First-principles data

Formula & Space group & Case & lab value & Theory & Remark & Result \\
\hline
trigonal V₂NbTa₃C₆ & No. 156 & - & - & r2SCAN+D3(BJ) & - & electronic density of states near the Fermi level (within about 0.4 eV) 0.384 states/eV per atom \\
CsKPdH4 & I-4m2 & neutral H vacancy, 56-atom cell, from the pure elements & - & DFT (r2SCAN) & - & formation energy E_f 1.17 eV \\
ordered In₀.₅Al₀.₅Cl₃ & - & nanosheet & - & DFT-PBEsol & - & E_vac − E_VBM 7.93 eV \\
monoclinic RhIr₃Si₄ & No. 6 & neutral native Ir interstitial, calculated in a cell of 32 atoms & - & DFT (r2SCAN) & doubtful: a label or description may not fit the structure that was computed & max. displacement of host atoms 2.260 angstrom \\
CaCu2Si & R-3m & (10-10) surface, 7.1 Å film & - & SCAN+rVV10 & - & calculated VBM–CBM gap 0.00 eV \\
monoclinic Al₄Au₈Ca & No. 12 & Si atom occupying an Al lattice site, 1 out of 8 & - & DFT (r2SCAN) & - & lattice parameter along the a axis 10.67 angstrom; lattice parameter b 9.097 angstrom; c 5.542 angstrom; mean distance between the dopant and its 10 nearest neighbours 2.727 angstrom; relative change in mean atomic volume -0.329 % \\
trigonal Pd₂ZrO₆ & No. 162 & - & - & DFT (r2SCAN) & - & lattice parameter along the a axis 5.092 angstrom; c 4.531 angstrom \\
hexagonal Mn₃LaGe₂ & No. 194 & - & - & DFT (r2SCAN) & doubtful & wavenumber of the lowest-lying optical phonon at the Brillouin zone centre (negative if imaginary) 40.27 cm⁻¹ \\
cubic IrBaP & No. 198 & Sb atom occupying a P lattice site, 1 out of 16 & - & DFT-PBEsol & - & electronic density of states near the Fermi level (within about 0.4 eV) 0.312 states/eV per atom \\
cubic PtFe₄Hf & No. 216 & neutral Hf vacancy defect, calculated in a cell of 24 atoms & - & PBEsol+DMFT & - & largest long-lived d-shell local moment in the paramagnetic state 1.860 μ_B; maximum equal-time d-shell moment 2.396 μ_B \\
Nb2AlC MAX phase & P63/mmc & Sn substituting for Al, 5.56% Sn & - & DFT (r2SCAN) & - & lattice parameter along the a axis 3.110 angstrom; c 13.97 angstrom; mean distance between the dopant and its 12 nearest neighbours 3.039 angstrom; relative change in mean atomic volume 0.551 % \\
(110) orthorhombic Y₃CTe surface & No. 63 & slab thickness = 14.6 Å & - & DFT (r2SCAN) & - & surface energy 1.16 J m⁻² \\
SrMgPdAg & R3m & (11-20) surface, 9.2 Å film & - & DFT-PBEsol & - & surface energy 0.87 J m⁻² \\
monoclinic SnPSe₃ & No. 14 & Te atom occupying a Se lattice site (site 2 of 3), 1 out of 24 & undoped SnPSe3 (P21/c): band gap 1.73 eV (single crystal) & r2SCAN0 & - & calculated largest spacing between adjacent energy levels near the Fermi level 3.099 eV; calculated electronic gap between occupied and empty levels 3.099 eV \\
TaSi2 & P3212 & - & - & HSEsol+SOC & - & electronic density of states near the Fermi level (within about 0.4 eV) 0.245 states/eV per atom \\
HfZr2C3 & I4/mmm & - & - & r2SCAN+D3(BJ)+SOC & - & atomic volume 12.7 Å³/atom \\
(101̄0) hexagonal Ga₂VZr₆ surface & No. 189 & slab thickness = 19.6 Å & - & optB88-vdW & - & electronic density of states near the Fermi level (within about 0.2 eV) 1.071 states/eV per atom \\
(001) wolframite-type gallium tantalate surface & - & slab thickness = 5.0 Å & - & hybrid DFT (HSE06) & - & E_vac − E_VBM 8.11 eV \\
tetragonal NiAg₂Ba₂O₂Se₂ & No. 139 & As atom occupying a Se lattice site, 1 out of 8 & - & DFT (r2SCAN) & - & substitution energy 1.56 eV \\
Zr2CoNiSb2 & I-42d & - & - & DFT-PBEsol & - & atomic volume 18.4 Å³/atom \\
tetragonal RhMo₂V₃ & No. 123 & - & - & DFT-PBEsol & - & ΔEf -0.20 eV atom⁻¹ \\
orthorhombic indium vanadate (InVO₄) & No. 30 & neutral In on the vanadium site, calculated in a cell of 24 atoms & - & hybrid DFT (HSE06) & - & calculated largest spacing between adjacent energy levels near the Fermi level 2.456 eV; calculated electronic gap between occupied and empty levels 0.433 eV; total magnetic moment per cell 2 μ_B; maximum site-projected spin moment 0.503 μ_B \\
orthorhombic ordered Mg₀.₂₅Zn₀.₇₅O & No. 65 & - & Mg0.25Zn0.75O (alloy, P63mc): band gap 3.83 eV (film, optical absorption) & AM05 & - & calculated largest spacing between adjacent energy levels near the Fermi level 1.419 eV; calculated electronic gap between occupied and empty levels 1.419 eV \\
rhombohedral GaTiO₃ & No. 161 & - & - & LDA (VWN) & doubtful: it includes the strain energy of another functional's geometry & E_mix (ref. Ga₂O₃ and Ti₂O₃, both R3̄c) 148.1 meV per atom \\